First-principles data

cubic NiS2; r²SCAN-L; volume per atom 15.4 Å³/atom [experiment: volume 15.24 Å³/atom (135 K, diffraction)]
hcp Hf in P63/mmc; revPBE; isotropic shear modulus 55.8 GPa; isotropic Young's modulus 142 GPa; isotropic Poisson ratio ν 0.271; elastic modulus C11 177 GPa; elastic modulus C12 66.8 GPa; elastic modulus C13 63.7 GPa [experiment: shear modulus 54.2 GPa (hcp, 293 K), Young's modulus 138 GPa (hcp, 294 K), Poisson's ratio 0.289 (hcp), C11 181.1 GPa (single crystal, 300 K), C12 77.2 GPa (single crystal, 300 K), C13 66.1 GPa (single crystal, 298 K)]
1T-CrTe2 in P-3m1; rVV10; longitudinal wave velocity vl 3.11 km/s; transverse sound velocity vt 1.61 km/s; characteristic Debye temperature Θ 176 K
Na2Mg(CO3)2 in R-3; RPBE; isotropic shear modulus 27.1 GPa; isotropic Young's modulus 68.3 GPa; isotropic Poisson ratio ν 0.261; elastic modulus C11 140 GPa; elastic modulus C12 36.2 GPa; elastic modulus C13 11.0 GPa
CdCl2-type NiCl2; r²SCAN0; spin moment at the Ni site 1.73 μ_B [experiment: ordered moment 2.11 μB (CdCl2 type, for Ni)]
rock salt KCl in Fm-3m, No. 225; LDA; low-frequency dielectric constant 4.7 [experiment: static permittivity 4.68 (temperature doubtful, printed as about 20 K)]
bcc Nb; PBEsol, at 300 K with vibrations, on the crystal relaxed again in that; volume per atom 17.6 Å³/atom [experiment: volume 17.98 Å³/atom (diffraction)]
tetragonal TiRh; HSE06+D3; a-axis lattice constant 2.885 Å; c lattice constant 3.348 Å [experiment: a = 2.95, c = 3.36 Å (tetragonally distorted CsCl type)]
Ba2CuTeO6 in C2/m, No. 12; PBE (remark: it relaxed far from the starting structure; in its own antiferromagnetic order); net spin moment 0.00 μB per atom
half-Heusler ZrNiSn in F-43m, No. 216; r²SCAN; bulk modulus K 132 GPa
InSb2Se4Br in C2/m, No. 12; PBEsol; calculated band gap 0.92 eV [experiment: band gap 1.35 eV (UV-vis diffuse reflectance)]
Mn2ZnAs2 in P-3m1, No. 164, at the r2SCAN geometry; G₀W₀@r²SCAN+U with spin-orbit coupling; calculated band gap 1.04 eV
Pb2VO2(SeO3)2Cl in P21, No. 4; HSE06+D3; a-axis lattice constant 8.266 Å; lattice parameter b 5.260 Å; c lattice constant 10.628 Å; lattice angle β 111.67 ° [experiment: a = 8.333, b = 5.317, c = 10.71 Å (single crystal, 293 K, single-crystal X-ray diffraction, on the paper's own axes)]
K2Mg(CO3)2 in R-3m; optB88-vdW; volume per atom 12.0 Å³/atom
LaCu2 in P6/mmm, No. 191; RPBE; a-axis lattice constant 4.395 Å; c lattice constant 3.905 Å [experiment: a = 4.346, c = 3.82 Å (300 K, powder X-ray diffraction)]
orthorhombic SmAlO3; revPBE; low-frequency dielectric constant 21.1 [experiment: static permittivity 20 (perovskite, ceramic, at microwave frequency)]